Simulation summary

| Compound | Space group | System | experiment | Method | Remark | Volume [Å³ per atom] |
|---|---|---|---|---|---|---|
| NaCl-type zinc monoselenide | - | - | ZnSe (F-43m): volume = 22.55 Å³/atom (diffraction) | SCAN | - | 18.7 |
| Cd5HgTe6 | P3m1 | - | - | DFT (LDA) | - | 32.7 |
| CuBa₂TeO₆ | I4/mmm | (110) in-plane biaxial strain of +2% | unstrained CuBa2TeO6 (I4/m): volume = 13.50 Å³/atom (diffraction) | MACE-MPA-0 (machine-learned potential) | doubtful: it relaxed to a cell whose proportions differ from the given one's by over 8% | 14.9 |
| AlGa₃P₃As | Cm | (001) in-plane biaxial strain of -1.5% | - | DFT-PBE | - | 21.1 |
| Ruddlesden–Popper Sr3Ti2O7 | I4/mmm | - | volume = 12.92 Å³/atom (diffraction) | DFT-PBE | - | 13.2 |
| NbTa₅C₆ | C2/m | -0.8% axial strain in the [100] direction | - | DFT-PBEsol | - | 10.9 |
| Zr2Ti3N5 | C2/m | at 3 GPa | - | DFT-PBEsol | - | 10.3 |
| Mo3ReS8 | P-6m2 | at 1.5 GPa | - | r²SCAN+D3(BJ)-ATM | - | 17.5 |
| marcasite iron ditelluride | Pnnm | +1% axial strain in the [010] direction | unstrained FeTe2 (Pnnm): volume = 21.44 Å³/atom (diffraction) | DFT-PBEsol | - | 20.5 |
| SnPbS₂ | P3m1 | - | - | r²SCAN+rVV10 | - | 31.3 |
| SnHfZn₂O₆ | R3 | +0.5% axial strain in the [11-20] direction | - | DFT-PBEsol | - | 11.4 |
| Ti2TaWN4 | P3m1 | - | - | MACE-MPA-0 (machine-learned potential) | - | 10.0 |
| ReSeO₆ | P6/mmm | at 4.5 GPa | - | DFT (LDA) | - | 13.5 |
| KNi4Pb2 | I4/mcm | - | - | DFT-PBE | - | 19.0 |
| Sn4S5TeSe2 | Cm | - | - | PET-MAD-S 1.6 (machine-learned potential) | - | 25.7 |
| InGa₂N₃ | Immm | - | - | DFT-PBE | - | 10.9 |
| NiCu3 | Cmmm | at 6 GPa | - | AM05 | - | 10.7 |
| In₄PAs₂Sb | Cm | (001) in-plane biaxial strain of -1.5% | - | revPBE+D3(BJ) | - | 28.5 |
| Sn₃ZrO₈ | I-42m | - | - | DFT-PBE | - | 11.8 |
| NbTa₂N₃ | P-62m | (0001) in-plane biaxial strain of -0.5% | - | DFT-PBE | - | 10.8 |
| NbTaRb₂O₆ | Pmm2 | at 10 GPa | - | CHGNet 0.3.0 (machine-learned potential) | doubtful | 12.9 |
| GeBiSb3S7 | P3m1 | - | - | DFT (LDA) | - | 22.4 |
| tetratantalum hafnium pentacarbide | R-3m | (0001) in-plane biaxial strain of +1% | - | PET-OMAD-S (machine-learned potential) | - | 11.3 |
| Se | P3121 | - | volume = 27.26 Å³/atom (diffraction) | PBE+D3 | - | 25.8 |